crystal, space group, system, theory, V/N [Å³ per atom], experiment
gamma-TiAl, P4/mmm, -3% biaxial strain in the (001) plane, r2SCAN, 16, -
antiperovskite Sr3NSb, Pm-3m, -, PET-OMAD-S+D3(BJ) (machine-learned potential), 26, -
L12 SnPt3, -, at p = 8 GPa, r2SCAN, 16, SnPt3 (Pm-3m) at ambient pressure: volume = 16.00 Å³/atom (diffraction)
diamond (carbon), -, +1.6% [001] uniaxial strain, PBE+D2, 6, "unstrained C (Fd-3m): volume = 5.67 Å³/atom (323 K, diffraction)"
cubic titanium monocarbide, -, -1% [111] uniaxial strain, PBE, 10, unstrained TiC (Fm-3m): volume = 10.13 Å³/atom (diffraction)
Li4HI3, "Pm-3m, #221", -, LDA, 22, -
Ca2Pb, Fm-3m, -, PET-OMAD-S (machine-learned potential), 36, -
aluminum arsenide, -, -, PET-MAD-S 1.6+D3(BJ) (machine-learned potential), 23, volume = 22.67 Å³/atom (diffraction)
SnSiO4, I-4, -, LAK, 18, -
double perovskite cesium sodium bismuth chloride, -, -, r2SCAN, 32, "volume = 31.87 Å³/atom (298 K, diffraction)"
3C-silicon carbide, "F-43m, #216", at p = 2 GPa, PBEsol, 10, SiC (F-43m) at ambient pressure: volume = 10.35 Å³/atom (diffraction)
YCu, "Pm-3m, #221", -, PBE, 21, -
Cu2LaSi2, "I4/mmm, #139", -, PW91, 17, -
SbAuPdSn, "P3m1, #156", -, SevenNet-l3i5 (machine-learned potential), 22, -
L11 PtCu, R-3m, +1% biaxial strain in the (0001) plane, r2SCAN, 14, -
rhombohedral germanium monotelluride, -, -, PBEsol, 26, GeTe (Fm-3m): volume = 27.16 Å³/atom (diffraction)